Computed values

- SrTl2 (space group P63/mmc): GGA-PBEsol density of states within about 0.2 eV of the Fermi level 0.272 states/eV per atom
- Mn6N2NiPt (space group P4/mmm): r²SCAN formation energy 0.1 eV/atom
- SiO2 (space group Ama2), +2% biaxial strain in the (100) plane, other dimensions held: GGA-PBEsol mean distance to the nearest neighbour 1.619 Å, shortest distance from Si to its first shell of neighbours 1.618 Å, longest distance from Si to its first shell of neighbours 1.620 Å
- LaNbO4 (space group P-4m2): GGA-PBE (remark: doubtful) mean electron effective mass 0.68 m_e
- Na2O (space group Pnma): GGA-PBE mean electron effective mass 0.30 m_e
- GeN8Si4Zr (space group Pm), -3.6% biaxial strain in the (001) plane, other dimensions held: GFN1-xTB (tight binding) (remark: doubtful) hole mass (harmonic mean over directions) 2.263 m_e
- Cl3CuNa2 (space group P-3m1): PET-OMAD-S (machine-learned potential) elastic constant C11 25.17 GPa, elastic constant C12 62.38 GPa, elastic constant C13 25.17 GPa, elastic constant C33 58.52 GPa, elastic constant C44 4.48 GPa
- B2 MgPd: r²SCAN volume 16 Å³/atom; vs measured: volume 15.19 Å³/atom (diffraction)
- cubic perovskite BiKO3 (space group Pm-3m), at 2 GPa: WC density of states at the Fermi level 0.483 states/eV per atom
- TiSiN2O (space group Cm): MACE-MPA-0 (machine-learned potential) volume 13 Å³/atom
- rocksalt SSn: GGA-PBEsol volume 24 Å³/atom; vs measured: volume 24.39 Å³/atom (diffraction)
- CdF2H2Zn (space group Cmmm): PET-MAD-S 1.6+D3(BJ) (machine-learned potential) lowest optical phonon at the zone centre (negative if imaginary) -84.72 cm⁻¹
- ordered In0.75Ga0.25Se, sheet: GGA-PBEsol calculated band gap 1.6 eV
- ordered GaTe0.5Se0.5 (space group P-6m2): r2SCAN+D3(BJ) formation energy -0.5 eV/atom
- ordered Sn1.5Ge1.5N4 (space group R3), +1.6% biaxial strain in the (0001) plane: GGA-PBE lattice constant a 10.35 Å, lattice constant c 6.262 Å, density 5.888 g/cm³, mean distance to the nearest neighbour 1.920 Å, shortest distance from N to its first shell of neighbours 1.855 Å, longest distance from N to its first shell of neighbours 2.079 Å
- ordered TaAs0.5P0.5 (space group Imm2): GGA-PBE density of states within about 0.2 eV of the Fermi level 0.133 states/eV per atom
- La2SSe2 (space group P-6m2), -1% biaxial strain in the (10-10) plane: GGA-PBE lattice constant c 9.343 Å, density 4.468 g/cm³, mean distance to the nearest neighbour 2.908 Å, shortest distance from La to its first shell of neighbours 2.676 Å, longest distance from La to its first shell of neighbours 3.158 Å, strain normal to the (10-10) plane 1.036 %
- rutile F2Mg: r2SCANh calculated smallest direct gap 9.017 eV; vs measured: band gap 12.0 eV
- ordered W0.25Mo0.75S2 (space group Imm2), +1.5% biaxial strain in the (010) plane: PET-OMat-S+D3(BJ) (machine-learned potential) volume 18 Å³/atom
- NbO6SnSr2 (space group P4/m): MACE-MPA-0 (machine-learned potential) volume 14 Å³/atom
- In4Se3 (space group Pnnm), +3.6% biaxial strain in the (001) plane: GGA-PBEsol energy relative to the unstrained cell 9.852 meV/atom, mean in-plane stress, positive in tension 1.512 GPa
- rocksalt CNb: r²SCAN volume 11 Å³/atom; vs measured: volume 11.16 Å³/atom (diffraction)
- Al2InN3 (space group P-3m1), +2% biaxial strain in the (0001) plane, other dimensions held: PBEsol+D3 hole mass (harmonic mean over directions) 0.796 m_e
- ordered HgTe0.75Se0.25 (space group P-43m): Stillinger-Weber (force field) bulk modulus 44 GPa